First-principles data

* bcc Ni: CHGNet 0.3.0 (machine-learned potential) (remark: doubtful: the cell is unstable against strain in DFT) second-order elastic constant C11 143.1 GPa, second-order elastic constant C12 213.3 GPa, second-order elastic constant C44 114.5 GPa
* CrHfCN (R3m, #160): MS2 (remark: not the ground state) near-Fermi-level density of states (DOS, window half-width ≈ 0.2 eV) 0.273 states/eV per atom, average electron speed at the Fermi level 4.288 10⁵ m/s, spin polarisation in the vicinity of the Fermi level 51.83 %, largest on-site spin moment 2.619 μB
* lead strontium hafnium oxide (PbSrHf₂O₆) (Pmm2, #25): r²SCAN (remark: doubtful: it includes the strain energy of another functional's geometry) relative energy vs. the P4/mmm polymorph -16.61 meV/atom
* MgCdGe2O6 (R3): GGA-PBE calculated density 5.751 g/cm^3, average nearest-neighbor distance 1.955 Å, unit-cell parameter a 5.113 Å, lattice parameter c 14.46 Å, average of the 6 shortest interatomic distances from the Ge site 1.941 Å
* 6H-SiC (P6₃mc, #186), started as P63mc (form 1): GFN1-xTB (tight binding) average volume per atom 11.3 Å3/atom [experimental value: volume = 10.36 Å³/atom (6-layer polytype, diffraction)]
* cadmium tin oxide (CdSnO₃) (Pnma, #62): PBE+D3 electron effective mass 0.13 m_e
* BaPbTi2O6 (Pmm2), -1% uniaxial strain along [001]: GGA-PBEsol unit-cell parameter a 3.936 Å, b lattice parameter 7.859 Å, lattice parameter c 4.062 Å, calculated density 7.086 g/cm^3, average nearest-neighbor distance 2.043 Å, d_min(Pb–first shell) 2.529 Å
* MgCoO2 (P3m1): r²SCAN+rVV10 (remark: not the ground state) largest on-site spin moment 2.626 μB